* Si2CGe [P3m1, trigonal], -0.75% uniaxial strain along [0001]: DFT-PBE volume 15.4 Å³ per atom
* Al3PAs2 [P3m1, trigonal], +1.5% biaxial strain in the (11-20) plane: HSE06@PBE calculated minimum vertical band gap 2.502 eV
* Cd2STe [P3m1, trigonal], +0.5% uniaxial strain along [11-20]: Stillinger-Weber (force field) volume 29.2 Å³ per atom
* WMoO6 [P4mm], +1% biaxial strain in the (001) plane: MACE-MPA-0 (machine-learned potential) energy relative to the unstrained structure 3.451 meV atom⁻¹, ⟨σ_∥⟩ (tension positive) 3.798 GPa
* ZrTi7Si8 [Pmmm, orthorhombic]: DFT-PBEsol density of states within about 0.4 eV of the Fermi energy 0.567 states/eV per atom
* CdHgS2 [R3m, rhombohedral], -1.2% biaxial strain in the (0001) plane: Stillinger-Weber (force field) volume 24.6 Å³ per atom
* PdAuSn8 [C222, orthorhombic], +2.25% shear strain between [001] and [100]: DFT-PBE τ_shear 0.568 GPa
* rock-salt titanium mononitride [Fm-3m, cubic]: DFT-PBE mass density 5.356 g/cm³, average nearest-neighbor distance 2.125 angstrom, lattice parameter a 4.249 angstrom, mean distance between the titanium site and the 6 closest atoms 2.125 angstrom [measured: density = 5.43 g/cm³ (theoretical density), a = 4.24 Å]
* wurtzite AlP [P63mc], +2% uniaxial strain along [1-100]: DFT-PBE average lateral strain -0.483 %
* cubic rhenium(VI) oxide [Pm-3m, cubic], started as Pm-3m: MACE-MPA-0 (machine-learned potential) formation enthalpy -1.81 eV per atom [measured: formation enthalpy = -605 kJ/mol]
* RuRh4Al5 [P4/m, tetragonal]: PET-OMat-S (machine-learned potential) Voigt–Reuss–Hill shear modulus 113.5 GPa, Young's modulus E in the Hill approximation 284.7 GPa, elastic constant C11 345.6 GPa, elastic constant C12 119.7 GPa, elastic constant C13 114.9 GPa, elastic constant C33 347.9 GPa
* HfTiO4 [P-421m], -0.5% uniaxial strain along [100]: DFT (r2SCAN) calculated band gap E_g 2.66 eV [measured: HfTiO4 (orthorhombic, Pbcn): optical gap = 3.42 eV (film, annealed, indirect allowed transition, XPS Hf:Ti 0.38:0.62, optical absorption)]
* InGaNAs [R3m, rhombohedral]: DFT-PBE volume 19.8 Å³ per atom
* Al3V3As8 [P-6, hexagonal]: DFT-PBEsol mass density 4.115 g/cm³, average nearest-neighbor distance 2.389 angstrom, lattice parameter a 10.04 angstrom, lattice parameter c 3.850 angstrom, mean distance between the arsenic site and the 3 closest atoms 2.437 angstrom
* Mg2Cd4Se3Te3 [P3m1, trigonal], at 3 GPa: PET-OMAD-S (machine-learned potential) volume 28.8 Å³ per atom
* Hf2Pt2S7Se [Cm, monoclinic], on the lattice of Hf2Sn2S7Se: PBE0 calculated minimum vertical band gap 2.533 eV
* SI [Aea2], on the lattice of SBr: rev-vdW-DF2 harmonic mean of the directional hole effective masses 0.471 mₑ
* CsCl-type GdRh, at 4 GPa: MACE-MPA-0 (machine-learned potential) volume 20.0 Å³ per atom [measured: GdRh (Pm-3m) at ambient pressure: volume = 20.27 Å³/atom (diffraction)]
* Ba2ScTaO6 [P4/mmm, tetragonal]: DFT (LDA) volume 13.4 Å³ per atom
* Al5NP3As [Imm2]: PET-OMat-S (machine-learned potential) B_0 90 GPa
* NaTl [Fd-3m], +3% biaxial strain in the (110) plane: PBE+D4 volume 28.5 Å³ per atom [measured: unstrained NaTl (Fd-3m): volume = 26.19 Å³/atom (diffraction)]
* Sc3BiO6 [R3], +1.5% uniaxial strain along [0001], other dimensions held: DFT-PBEsol calculated minimum vertical band gap 3.092 eV
* trigonal Se [P3221]: HSE06@PBE calculated band gap E_g 1.00 eV [measured: band gap = 1.8 eV (grey (trigonal))]
* SnGeSi2O8 [Pm, monoclinic], +2% biaxial strain in the (001) plane: HSE06@PBE calculated band gap E_g 3.95 eV
* AgAu2Sn [Pmm2]: DFT (r2SCAN) calculated band gap E_g 0.00 eV
* Ge2SnTiO6 [Pmm2]: DFT-PBE (remark: without LO-TO splitting) highest-frequency Γ mode without LO–TO splitting 846 cm⁻¹
* Li2Y [Fd-3m]: DFT (LDA) volume 21.8 Å³ per atom
* AgBiF4 [Cmmm, orthorhombic]: RPBE (remark: without LO-TO splitting) highest-frequency Γ mode without LO–TO splitting 420 cm⁻¹
* Pt7NiGe4Si4 [Pm, monoclinic], +1% biaxial strain in the (001) plane: SevenNet-l3i5 (machine-learned potential) energy relative to the unstrained structure 1.130 meV atom⁻¹, ⟨σ_∥⟩ (tension positive) 1.139 GPa
* gamma-aluminium hydride, +2% uniaxial strain along [100]: DFT-PBEsol energy relative to the unstrained structure 0.761 meV atom⁻¹, uniaxial normal stress (compression negative) 1.440 GPa
* TaWMo2Ge4Si4 [Imm2, orthorhombic], at 5 GPa: DFT-PBE first-shell Ge bond distance (max.) 2.742 angstrom, relative volume variation -2.606 %
* HfTi3Si4 [Pmmm], +4.5% shear strain between [001] and [100]: DFT-PBEsol density of states within about 0.2 eV of the Fermi energy 0.563 states/eV per atom, energy relative to the unstrained structure 14.52 meV atom⁻¹, τ_shear 6.993 GPa